compound	space group	system	functional	remark	formation energy [eV per atom]	measured
monoclinic ZrTaVSi₆	No. 3	-	DFT-PBE	-	-0.47	-
rhombohedral InAlGa₂O₆	No. 146	-	DFT (LDA)	-	-2.45	-
trigonal Mg₃Zn₃TeSe₅	No. 157	-	revTPSS	doubtful: it includes the strain energy of another functional's geometry	-0.91	-
Fe3Co2Ni	P4/mmm	-	DFT-PBEsol	doubtful: it includes the strain energy of another functional's geometry	0.01	-
BAl2InSb2As2	Amm2	-	DFT-PBEsol	-	0.08	-
trigonal Zn₂PI	No. 156	-	PET-OMAD-S (machine-learned potential)	-	-0.31	-
monoclinic LaYNb₂O₈	No. 5	-	RPBE	doubtful: it includes the strain energy of another functional's geometry	-2.98	-
orthorhombic TaWGe₂Si₂	No. 38	-	DFT-PBEsol	-	-0.30	-
hexagonal HfSTe	No. 186	two-dimensional crystal, 1 layer thick	PET-OMAD-S (machine-learned potential)	doubtful: it includes the strain energy of another functional's geometry	-1.07	-
CdCO3	Pnma	-	MACE-MPA-0 (machine-learned potential)	-	-1.50	CdCO3 (R-3c): formation enthalpy -751 kJ/mol, or -1.56 eV/atom (298 K)
cubic MnNiAlSi	No. 216	-	DFT-PBE	-	-0.39	-
Hf2NbWO8	P1	-	MS2	doubtful: it includes the strain energy of another functional's geometry	-2.85	-
Cu3SbSe4	I-42m	-	PET-OMat-S (machine-learned potential)	-	-0.18	formation enthalpy -0.231 eV per atom (at 298 K, by electromotive force measurements)
monoclinic KYSO	No. 10	-	MACE-MPA-0 (machine-learned potential)	-	-2.26	-
TeSe8	P1	-	SevenNet-l3i5+D3(BJ) (machine-learned potential)	doubtful: it relaxed to a cell whose proportions differ from the given one's by over 8%	-0.01	-
hexagonal ZrWN₂	No. 187	-	DFT-PBEsol	doubtful: it includes the strain energy of another functional's geometry	-0.92	-
GeCrTe3	R-3	sheet, 1 layer	DFT (LDA)	doubtful: it includes the strain energy of another functional's geometry	-0.03	-
orthorhombic LiH₂OCl	No. 63	-	DFT-PBE	-	-1.37	formation enthalpy -712.5 kJ/mol (powder, 298.15 K, National Bureau of Standards evaluation of thermochemical measurements)
monoclinic W₂MoS₅Se	No. 8	two-dimensional crystal, 1 layer thick	r²SCAN+D3(BJ)	-	-0.88	-
orthorhombic SnSi₂Ge₃	No. 44	-	DFT-PBE	doubtful: it includes the strain energy of another functional's geometry	0.06	-
trigonal In₂GaP₂Sb	No. 156	-	DFT-PBE	doubtful: it includes the strain energy of another functional's geometry	-0.15	-
wurtzite AlN	P63mc	-	DFT (r2SCAN)	-	-1.63	formation enthalpy -75.6 kcal/mol (hexagonal, 298 K)
chalcopyrite silver aluminum ditelluride	-	-	WC	-	-0.25	-
rhombohedral Cs₆OBr₄	No. 167	-	SevenNet-0 (machine-learned potential)	-	-1.67	-
SnGeBi₃SbSe₈	-	two-dimensional crystal	DFT (r2SCAN)	doubtful: it includes the strain energy of another functional's geometry	-0.32	-
Bi3SbTe6	Cm	-	MACE-MPA-0+D3(BJ) (machine-learned potential)	-	-0.23	-
orthorhombic Sn₂SiGeO₈	No. 71	-	DFT (LDA)	-	-2.21	-
rhombohedral ZnCdSn₂O₆	No. 146	-	DFT-PBE	-	-1.46	-
monoclinic W₃GeSi₅	No. 5	-	DFT-PBEsol	-	-0.29	-
monoclinic niobium diarsenide	No. 12	-	DFT-PBE	doubtful: it includes the strain energy of another functional's geometry	-0.51	-
Mg2Zn2SeTe3	Pm	-	DFT-PBEsol	-	-0.63	-
rhombohedral In₂GaAl₂As₅	No. 160	-	PBE+D3(BJ)	doubtful: it includes the strain energy of another functional's geometry	-0.30	-